With GLLB-SC, we obtain for Cd2ZnTe3 (I-4m2) a theoretical smallest direct gap of 1.285 eV. Calculations on AlB4N5 (Fmm2) with r2SCAN meta-GGA yield a theoretical smallest direct gap of 3.622 eV. Calculations on ordered Ge0.75Si0.25O2 (R-3) with DFT-LDA yield a theoretical smallest direct gap of 1.663 eV. Calculations on half-Heusler TaFeSb (biaxially strained by +1% in the (001) plane) with DFT-LDA yield a theoretical smallest direct gap of 1.468 eV. Calculations on a 2D sheet of BiI3 (bismuth(III) iodide) with HSE06+D3(BJ) yield a theoretical smallest direct gap of 3.442 eV. With GW (G0W0@PBE), we obtain for HfSiO4 (hafnium(IV) silicate) (F-43m) a theoretical smallest direct gap of 6.942 eV. Calculations on CaPbHf2O6 (Pmm2) with HSE06@PBE yield a theoretical smallest direct gap of 4.688 eV. Calculations on InGaAlAs3 (Cm) with DFT (PBEsol) yield a theoretical smallest direct gap of 0.242 eV. Experimentally, WSe2 (P63/mmc) has a smallest direct gap of 1.73 eV (2H). Calculations on 2H-WSe2 (P63/mmc) with optB88-vdW yield a theoretical smallest direct gap of 1.450 eV. Experiment gives MgO (rock-salt, Fm-3m) at ambient pressure a band gap of 7.8 eV (approximate). With PBE0@PBE, we obtain for MgO (Fm-3m) (at 4.5 GPa) a theoretical smallest direct gap of 7.591 eV. With r2SCAN+rVV10, we obtain for Li2NbBiO6 (R3) a theoretical smallest direct gap of 1.970 eV. In experiments on unstrained HfO2 (monoclinic, P21/c), the smallest direct gap is 5.61 eV (powder, 300 K, diffuse reflectance). With DFT (PBEsol), we obtain for HfO2 (P42/nmc) (+1% uniaxial strain along [001]) a theoretical smallest direct gap of 4.689 eV. Calculations on CaAl2HfO6 (Imm2) with DFT (PBEsol) yield a theoretical smallest direct gap of 4.205 eV. Measurements on MgZn2O3 (alloy, P63mc) find a band gap of 3.99 eV (film, optical transmission). Calculations on MgZn2O3 (Imm2) with GLLB-SC yield a theoretical smallest direct gap of 3.425 eV. With HSE06@PBE, we obtain for scheelite-type zirconium orthogermanate a theoretical smallest direct gap of 5.913 eV. Calculations on In3AlGa2P6 (P31m) (biaxially strained by -1% in the (0001) plane) with HSE06@PBE yield a theoretical smallest direct gap of 1.841 eV. With HSE06@PBE, we obtain for ordered AlSe0.625S0.375 (P3m1) (constrained to the Ga8Se5S3 lattice) a theoretical smallest direct gap of 2.698 eV. Experiment gives unstrained GaInO3 (β-Ga2O3 type, C2/m) a band gap of 3.3 eV (approximate). With WC, we obtain for GaInO3 (R3c) (biaxially strained by +1.5% in the (0001) plane) a theoretical smallest direct gap of 1.365 eV. With HSE06@PBE, we obtain for Zr3Si3N8 (P-6) (biaxially strained by -1.6% in the (0001) plane) a theoretical smallest direct gap of 3.249 eV. With mBJ, we obtain for Pb3HfTi2O9 (Cmmm) a theoretical smallest direct gap of 2.871 eV. With DFT (PBEsol), we obtain for zhangpeishanite (BaFCl) a theoretical smallest direct gap of 5.229 eV. Calculations on ordered ZrS0.5Se1.5 (P3m1) with HSEsol yield a theoretical smallest direct gap of 1.576 eV. In the lab, unstrained Li2GeO3 (Cmc21) shows an optical gap of 6.0 eV. Calculations on Li2GeO3 (lithium metagermanate) (Cmc21) (biaxially strained by -1.6% in the (001) plane) with HSE06@PBE yield a theoretical smallest direct gap of 5.648 eV. Calculations on Mg4CBr4 (I4/mmm) (under an applied pressure of 1.5 GPa) with HSE06@PBE yield a theoretical smallest direct gap of 1.886 eV. Calculations on ordered Sn0.5Ge0.5Se (Pmn21) with GW (G0W0@PBE) yield a theoretical smallest direct gap of 1.096 eV. Calculations on a 2D sheet of Ge2Sb2S5 with DFT-LDA yield a theoretical smallest direct gap of 0.624 eV. In the lab, unstrained ZnSnO3 (R-3) shows an optical gap of 3.7 eV (at an unstated temperature, by optical absorption). With DFT (PBEsol), we obtain for ZnSnO3 (R-3) (on the lattice of ZnGeO3) a theoretical smallest direct gap of 1.955 eV. With DFT (PBEsol), we obtain for ordered Si0.5Ge0.5 (P21/m) ((001) plane strained biaxially by +2.4%, remaining dimensions unchanged) a theoretical smallest direct gap of 0.426 eV. With HSE06@PBE, we obtain for InAl2PAs2 (Imm2) a theoretical smallest direct gap of 2.023 eV. Calculations on tetragonal PbTiO3 (P4mm) with GW (G0W0@PBE) yield a theoretical smallest direct gap of 4.545 eV. Experimentally, unstrained InP (cubic (-43m), F-43m) has a band gap of 1.35 eV. Calculations on InP (indium monophosphide) (sheared by +1.2% between the [110] and [001] axes) with HSE06@PBE yield a theoretical smallest direct gap of 1.037 eV. Calculations on ordered AlP0.25As0.75 (Pm) with DFT (PBEsol) yield a theoretical smallest direct gap of 1.598 eV.